{"compound": "Sc5AlIn2N8", "space_group": "P2", "method": "DFT (PBEsol)", "conduction-band effective mass [m_0]": 0.45}
{"compound": "monoclinic RuCo2NiSi8", "space_group": "P2/m", "system": "-1.2% (100) biaxial strain", "method": "DFT (PBE)", "average volume per atom [Å³ per atom]": 13}
{"compound": "orthorhombic CuBiCl4", "space_group": "Cmmm", "method": "DFT (PBE)", "remark": "without LO-TO splitting", "highest Γ-point phonon frequency [cm⁻¹]": 267}
{"compound": "hexagonal Ba4Nb2O9", "space_group": "P6_3/m", "system": "+2.4% (0001) biaxial strain", "method": "DFT (PBEsol)", "out-of-plane strain ε⊥ for the (0001) orientation [%]": -2.706}
{"compound": "orthorhombic TiWSn4", "space_group": "Fdd2", "system": "+3% (001) biaxial strain", "method": "DFT (PBEsol)", "a-axis lattice constant [Å]": 5.709, "lattice parameter b [Å]": 9.842, "c-axis lattice parameter [Å]": 18.48, "crystal density [g/cm^3]": 9.039, "⟨dNN⟩ [Å]": 2.841, "smallest first-neighbour distance of tungsten [Å]": 2.811}
{"compound": "W3NbS7Se", "space_group": "P3m1", "method": "r²SCAN+D3(BJ)", "a-axis lattice constant [Å]": 3.223, "c-axis lattice parameter [Å]": 24.79, "crystal density [g/cm^3]": 7.058, "⟨dNN⟩ [Å]": 2.431, "smallest first-neighbour distance of sulfur [Å]": 2.407, "longest S bond length in the first coordination shell [Å]": 2.446}
{"compound": "trigonal Pb2GeSn", "space_group": "P3m1", "method": "DFT (PBE)", "density of states within about 0.2 eV of the Fermi energy [states/eV per atom]": 0.395}
{"compound": "ferroelectric NaNO2", "system": "-1.2% (100) biaxial strain", "method": "PBE+D4", "average volume per atom [Å³ per atom]": 13, "experiment": "unstrained NaNO2 (Imm2): volume 13.00 Å³/atom (30 K, diffraction)"}